Calculated properties

Compound	Space group	System	Theory	Remark	Result	measured
orthorhombic Cs<sub>2</sub>PdP<sub>2</sub>	#63	-	r²SCAN+rVV10	-	net magnetic moment 0.00 μB per atom	-
tetragonal AcThNi<sub>4</sub>	#129	-	DFT-r2SCAN	-	net magnetic moment 0.00 μB per atom	-
hexagonal CaAuAs	#194	(10-11) face, alternative termination	DFT-PBE	-	surface energy 0.74 J/m²	-
triclinic Be<sub>3</sub>Ga<sub>7</sub>AlI<sub>16</sub>	#1	-	r²SCAN+rVV10	-	mean electron effective mass 0.63 electron masses	-
cubic ordered Cd<sub>0.25</sub>Zn<sub>0.75</sub>Se	#215	-	DD-RSH-CAM with spin-orbit coupling	-	calculated band gap 2.55 eV	Cd0.25Zn0.75Se (alloy, F-43m): band gap 2.46 eV (film, 15 K, photoluminescence)
Ge2SiO6	C2	compare: mixture	RPBE	-	volume in RPBE 14.65 Å³ per atom; formation energy in RPBE -1.843 eV per atom	-
orthorhombic Li<sub>3</sub>CaAlTe<sub>2</sub>Se<sub>2</sub>	#62	-	r²SCAN+rVV10	-	volume 25.8 Å³ per atom	-
Y2Cu2In	P4/mbm	-	DFT-r2SCAN	-	density 6.61 g/cm³; cohesive energy 4.12 eV/atom; states at Fermi level 0.80 per eV per atom	-
BAs grown in a hydrogen ambient (10^−3 bar, 900 °C, anion share 0) with Be at a doping level of 10^18.5 cm⁻³ and given a post-growth anneal at 575 °C	-	-	HSE (25% exact exchange, 33% in cubic BN) defect energies in mass action	in holes, at the solubility limit	log10 of the doping limit per cm³ 19.08	-
orthorhombic platinum diphosphide (PtP<sub>2</sub>)	#58	-	DFT-r2SCAN	-	density 8.87 g/cm³; cohesive energy 4.90 eV/atom	PtP2 (pyrite type, Pa-3): density 9.25 g/cm³ (298 K)
SnS–50% SnSe solid solution with 10^19.6 cm⁻³ Na doping, grown at 650 °C (anion share 0.9)	-	-	VASP (PBEsol with hybrid band edges)	-	log10 of the holes per cm³ 19.74; log10 of the compensating charge per cm³ 15.15; log10 of the solubility per cm³ 20.39; supersaturation -0.315 eV	-
tetragonal CALYO (CaYAlO<sub>4</sub>)	#107	(100) face, against: InP	DFT-r2SCAN	-	ionisation energy by the slab's functional 5.04 eV; electron affinity by the slab's functional 0.95 eV	-
Ca7Ni11In2	P-3m1	-	DFT-PBE	-	volume 17.7 Å³ per atom	-
tetragonal TlAl<sub>4</sub>As<sub>3</sub>S<sub>2</sub>	#115	-	r²SCAN+rVV10	-	volume 22.9 Å³ per atom	-
trigonal strontium magnesium tantalate (Sr<sub>3</sub>MgTa<sub>2</sub>O<sub>9</sub>)	#165	-	DFT-r2SCAN	-	calculated band gap 4.11 eV	-
rhombohedral GaSnO<sub>3</sub>Cl	#148	-	r²SCAN+rVV10	-	formation energy -1.77 eV per atom	-